Y2O2Se (I4/mmm, No. 139); r²SCAN; computed Eg (direct): 3.128 eV
hexagonal GaS, under biaxial strain of -2.25% in the (0001) plane; PBE+D3; computed Eg (direct): 2.062 eV [measured: unstrained GaS (P63/mmc): smallest direct gap 3.05 eV]
CdZnSeTe (Pmm2, No. 25), (100) in-plane biaxial strain of -2.4%, no out-of-plane cell relaxation; B3LYP; computed Eg (direct): 1.874 eV
fergusonite LaNbO4; WC; computed Eg (direct): 3.802 eV [measured: band gap 4.35 eV (monoclinic fergusonite, powder, UV-vis diffuse reflectance)]
A-type Y2O3, (0001) in-plane biaxial strain of +1%, no out-of-plane cell relaxation; HSE06@PBE; computed Eg (direct): 5.955 eV [measured: unstrained Y2O3 (Ia-3): band gap 5.6 eV (approximate value)]
CsTlCl3 (Fm-3m), -1% uniaxial strain along [111]; mBJ; computed Eg (direct): 1.934 eV
Pb3ZnS3Se (Pm, No. 6); PBE0; computed Eg (direct): 2.867 eV
InGaAlN3 (Imm2, No. 44); GW (G₀W₀@PBE); computed Eg (direct): 1.939 eV
SnSiO4 (C2), +1.2% biaxial strain in the (010) plane; GGA-PBE; computed Eg (direct): 2.394 eV
HgSO4 (F-43m, No. 216), at a pressure of 2 GPa; TPSS; computed Eg (direct): 2.222 eV
AgAuF4 (I4/mcm, No. 140), under biaxial strain of +1% in the (001) plane; PBEsol+D3(BJ); computed Eg (direct): 0.959 eV
BaSe (Fm-3m, No. 225), keeping the BaS lattice; HSE06@PBE; computed Eg (direct): 2.611 eV [measured: unstrained BaSe (NaCl type, Fm-3m): smallest direct gap 3.66 eV (single crystal, 2 K, direct gap at X point)]
Sc3In2N5 (R-3m, No. 166), under biaxial strain of +1.2% in the (0001) plane; GGA-PBEsol; computed Eg (direct): 1.879 eV
WMoS4 (P-6m2); r2SCAN+D3(BJ)-ATM; computed Eg (direct): 1.574 eV [measured: WMoS4 (alloy, P63/mmc): smallest direct gap 1.85 eV (photoluminescence)]
MgZnO2 (R-3m, No. 166), (0001) in-plane biaxial strain of +2.4%, no out-of-plane cell relaxation; GGA-PBE; computed Eg (direct): 2.699 eV [measured: MgZnO2 (alloy, P63mc): band gap 4.5 eV (film)]
RbLiTaNbO6 (R3, No. 146), keeping the KLiTaNbO6 lattice; revPBE (remark: doubtful); computed Eg (direct): 2.686 eV
CaGa2Se4 (I-4, No. 82); HSE06@PBE; computed Eg (direct): 3.152 eV
CsAu2Cl3 (Cmcm, No. 63); GGA-PBEsol; computed Eg (direct): 1.690 eV
CaH2O2, 2D form; GGA-PBE; computed Eg (direct): 3.686 eV
O1-NiO2, (0001) in-plane biaxial strain of +1%, no out-of-plane cell relaxation; PBE+D3(BJ); computed Eg (direct): 0.991 eV
farringtonite Mg3P2O8; HSE06@PBE; computed Eg (direct): 6.945 eV
KScSn2O6 (Amm2, No. 38), at a pressure of 16 GPa; PBE0; computed Eg (direct): 6.014 eV
Ga3Al2As4Sb (R3m, No. 160), under biaxial strain of +2.4% in the (0001) plane; r²SCAN; computed Eg (direct): 0.270 eV
SnGeSi2O8 (Pmmm); HSE06@PBE; computed Eg (direct): 4.053 eV
SnS2 (I-42d, No. 122); HSE; computed Eg (direct): 2.903 eV [measured: SnS2 (P-3m1): smallest direct gap 2.88 eV (optical measurement)]
LaScO3 (P3m1); GGA-PBEsol; computed Eg (direct): 3.605 eV [measured: LaScO3 (Pnma): band gap 6.0 eV (onset of optical conductivity)]
Mg4CdSe5 (R3m); HSE; computed Eg (direct): 2.579 eV
ZrTi3O8 (C222, No. 21), -3% [001] uniaxial strain; GGA-PBEsol; computed Eg (direct): 2.321 eV
zinc-blende CdS; HSE06@PBE; computed Eg (direct): 2.034 eV [measured: band gap 2.42 eV (sphalerite, 298 K)]
H2TeO4 (P212121); r2SCAN+D3(BJ); computed Eg (direct): 2.353 eV
HfZrTi2O8 (P-4m2, No. 115); GGA-PBEsol; computed Eg (direct): 2.434 eV
α-GeTe (R3m, No. 160), (11-20) in-plane biaxial strain of +1.6%, no out-of-plane cell relaxation; HSE03; computed Eg (direct): 0.829 eV